Computed values

Task: estimate the DFT-HSE06 result for Sn(P) (next to 4 Al) in monoclinic ordered In0.4Al0.6P0.6As0.4 [Cm] (6.67% Sn doping).
Answer: computed widest gap near the Fermi level 1.359 eV and computed gap between filled and empty levels 0.000 eV

Task: estimate the PET-OMat-S (machine-learned potential) result for a neutral Ti vacancy in TiRuO3 [R-3] (40-atom cell, from the pure elements).
Answer: formation energy 4.48 eV

When bulk ZnV2O6 (C2/m) is measured, the smallest direct gap is 2.6 eV (powder, diffuse reflectance).
Task: estimate the HISS result for the (110) surface of ZnV2O6 [Amm2] (5.6 Å film).
Answer: computed smallest direct gap 4.242 eV

Q: What does DFT-r2SCAN give for the (101) surface of Mg4YPt5 [P4/mmm] (9.8 Å film)?
A: The density of states within about 0.2 eV of the Fermi level is 0.322 states/eV per atom.

Task: estimate the DFT-HSE06 result for neutral Y(Pd) in monoclinic YPdAs2 [C2/m] (vs. pure elements, 32 atoms/cell) (remark: doubtful: it includes the strain energy of another functional's geometry).
Answer: formation energy -1.32 eV

Q: What does DFT-PBEsol give for a (110) slab of iron monosilicide (FeSi) (~14 Å thick, outermost Fe replaced by Ru)?
A: The density of states within about 0.2 eV of the Fermi level is 0.295 states/eV per atom.

Q: What does DFT-HSE06 give for tetragonal Ba6In4O10TeSe [I4/mmm]?
A: The formation energy is -2.16 eV per atom.

Q: What does r2SCAN+rVV10 give for neutral V(Mg) (next to 1 S and 3 Te) in rhombohedral Mg2Zn5STe6 [R3m] (vs. pure elements, 42 atoms/cell) (remark: doubtful: it includes the strain energy of another functional's geometry)?
A: The formation energy is 4.04 eV.